Computed values

When Ag4Ca5Pd (No. 123) (under uniaxial strain of -0.5% in the [100] direction) is calculated with LDA, the computed energy band gap is 0.00 eV. We ran HSE06 on Br2F4K2Zr (No. 139) and found that its computed energy band gap is 5.96 eV. When Ga2GeIn2O8 (No. 12) ((001) biaxial strain, ε = -2%) is calculated with HSE06@PBE, the computed energy band gap is 3.50 eV. We ran HSE06 on MgHg2ZnS4 (R3m) and found that its computed energy band gap is 1.63 eV. When CoRh3Sc2Sn2 (No. 69) is calculated with PBEsol, the computed energy band gap is 0.00 eV. When BaBiHg2Sb (No. 11) is calculated with r²SCAN, the computed energy band gap is 0.00 eV. We ran CAM-B3LYP on C6H4BrNO (P21) and found that its computed energy band gap is 5.59 eV. When CsRbPdH4 (I-4m2) is calculated with HSE06, the computed energy band gap is 3.70 eV. When C4H9NO4Se (Pc) (at 1.5 GPa) is calculated with B3PW91, the computed energy band gap is 5.45 eV. When AlCdGaS2Te2 (No. 5) is calculated with AM05, the computed energy band gap is 1.23 eV. We ran HSE12 on Br2ClMn (No. 40) and found that its computed energy band gap is 0.00 eV. When AuO2Y (No. 194) ((0001) biaxial strain, ε = +1%) is calculated with LDA, the computed energy band gap is 2.60 eV. When Ag9Pt (No. 47) is calculated with r²SCAN, the computed energy band gap is 0.00 eV. When MgPb4SSe4 (I4/m) (+1% biaxial strain in the (001) plane) is calculated with HSE06, the computed energy band gap is 1.37 eV. When AgInMgTe3 (No. 8) is calculated with HSE06, the computed energy band gap is 1.21 eV. When LiCa2AgCl6 (R3) (at 1 GPa) is calculated with LAK, the computed energy band gap is 4.50 eV. When CaIn2BaCl6 (R3) is calculated with MS2, the computed energy band gap is 3.86 eV. When simple cubic P is calculated with vdW-DF3-opt2, the computed energy band gap is 0.00 eV. In the lab, P (black phosphorus (orthorhombic), Cmce) shows a band gap of 0.33 eV (4.4 K, scanning tunneling spectroscopy). We ran vdW-DF-C09 on AlFe3InSi3 (No. 2) (+2% (001) biaxial strain, out-of-plane dimension fixed) (remark: doubtful: the gap is so narrow that the bands may be crossed or inverted) and found that its computed energy band gap is 0.12 eV. We ran vdW-DF2 on CMoW (No. 29) (+1.6% strain along [001], no Poisson relaxation) and found that its computed energy band gap is 0.00 eV. We ran PBEsol on AgIr3Pt (No. 160) (P = 2.5 GPa) and found that its computed energy band gap is 0.00 eV. When V2NbGa2 (P4/mbm) is calculated with HSE12+SOC, the computed energy band gap is 0.00 eV. We ran PBEsol on Cu2GaPdSc4 (No. 166) ((11-20) biaxial strain, ε = +1%) and found that its computed energy band gap is 0.00 eV. We ran HISS on Fe2NiB2 (P4/mbm) and found that its computed energy band gap is 0.00 eV. When AgLiP2Sr2 (No. 187) is calculated with HSE06, the computed energy band gap is 1.33 eV. When Hf2MoS6 (R-3) (at 2 GPa) is calculated with r2SCAN+rVV10, the computed energy band gap is 0.00 eV. When Co3Si (P63/mmc) (+3% uniaxial strain along [1-100]) is calculated with r2SCAN+rVV10, the computed energy band gap is 0.00 eV. Measurements on unstrained Co3Si (phase not stated) find a band gap of 0 eV (metallic, no gap). We ran r2SCANh on C5H5Cl3Zr (No. 11) (P = 1.5 GPa) and found that its computed energy band gap is 4.38 eV. When FH5Rb2Sn (No. 107) is calculated with LDA, the computed energy band gap is 1.51 eV. When CdO8Zn7 (No. 156) is calculated with MS2, the computed energy band gap is 0.22 eV. When Sr2AgHgBi2 (P3m1) (+1.5% biaxial strain in the (0001) plane, other dimensions held) is calculated with HSE06, the computed energy band gap is 0.00 eV. We ran MN15 on CaH6LuNa (No. 174) and found that its computed energy band gap is 6.00 eV.